Ta6C3N (space group No. 146)
functional: r²SCAN-L
density of states within about 0.2 eV of the Fermi energy: 0.453 states/eV per atom

C5H3IN2O2 (space group No. 1), under 4 GPa
functional: vdW-DF-cx
calculated bandgap: 1.3 eV

Sc4Ni6SiGe (space group No. 164), -1.6% uniaxial strain parallel to [11-20]
functional: r²SCAN
calculated bandgap: 0.0 eV

IrCo2Ni2Si10 (space group No. 160), under 3 GPa
functional: MGGAC
density of states within about 0.4 eV of the Fermi energy: 0.198 states/eV per atom

NiTeBr (space group R3m), on the lattice of RhTeBr
functional: rVV10
average nearest-neighbor distance: 2.633 Å
mean distance d_avg of the 6 nearest atoms from the Ni site: 2.635 Å

L12 Pt3Ag (space group No. 221), -1% uniaxial strain parallel to [110]
functional: PET-OMAD-S (machine-learned potential)
V/N: 15 Å3/atom
measured: unstrained Pt3Ag (Pm-3m): volume = 14.83 Å³/atom (diffraction)

TiVGe2 (space group No. 25), (100)-plane biaxial strain: -1.5%
functional: r²SCAN
V/N: 15 Å3/atom

Sc2CI2 (space group No. 166), initial structure: R-3m
functional: LDA
V/N: 22 Å3/atom

K5CuO2Te (space group No. 123)
functional: PBEsol
me*: 0.57 m₀

Nb4Ru5Pt (space group C2/m)
functional: PET-MAD-S 1.6 (machine-learned potential)
E_f: -0.4 eV per atom

C6H2Br2N2O (space group P212121), at 4 GPa
functional: HSE06+D3
first-shell C bond distance (max.): 1.426 Å
relative volume variation: -19.18 %

NaAc2FeSe6 (space group No. 225)
functional: PBEsol
V/N: 24 Å3/atom

Gd6Cu2ZnAg3 (space group No. 107)
functional: PBEsol
lowest zone-center optical phonon frequency (negative if imaginary): 39.56 cm^-1

Ag2AuCu5 (space group No. 38)
functional: EAM (force field)
energy relative to the Cmmm ordering: -10.14 meV atom⁻¹

Dy2CuO4 (space group I4/mmm)
functional: N12
density of states within about 0.2 eV of the Fermi energy: 0.574 states/eV per atom
spin polarisation near the Fermi level: -84.68 %
maximum site-projected spin moment: 4.773 Bohr magnetons

In4GaScSb6 (space group Pmm2)
functional: r²SCAN
E_f: -0.3 eV per atom

SiGe5O12 (space group No. 8), under 6 GPa
functional: HSE06
calculated bandgap: 5.6 eV

MgZrAu (space group No. 129)
functional: PBEsol
lowest zone-center optical phonon frequency (negative if imaginary): 58.58 cm^-1

Cu3AgCd2Si2Se8 (space group No. 5)
functional: OFR2
hole effective mass mh* harmonically averaged over directions: 0.243 m₀

Zn3Pb5Se4Te4 (space group Cm), on the lattice of Zn3Hg5Se4Te4
functional: PBEsol
optical absorption threshold at 10 per micron: 0.889 eV
reflectance at 589 nm: 47.94 %
index of refraction at 589 nm: 4.221
extinction coefficient κ (λ = 589 nm): 2.275
index of refraction at 193 nm: 1.185
extinction coefficient κ (λ = 193 nm): 2.054

Tl2ZnF4 (space group No. 139), (001)-plane biaxial strain: +2%
functional: r²SCAN
optical absorption threshold at 10 per micron: 4.378 eV
reflectance at 589 nm: 9.870 %
index of refraction at 589 nm: 1.916
extinction coefficient κ (λ = 589 nm): 0.000
index of refraction at 193 nm: 1.880
extinction coefficient κ (λ = 193 nm): 0.731

Mg2Al (space group No. 11)
functional: SevenNet-l3i5 (machine-learned potential)
Debye temperature from elastic wave velocities: 256.8 K

C3H6N8O (space group No. 14), under 1 GPa
functional: OFR2
calculated direct band gap: 3.163 eV

Ti2NbAl9 (space group No. 12), (001)-plane biaxial strain: +3%
functional: r²SCAN
calculated bandgap: 0.0 eV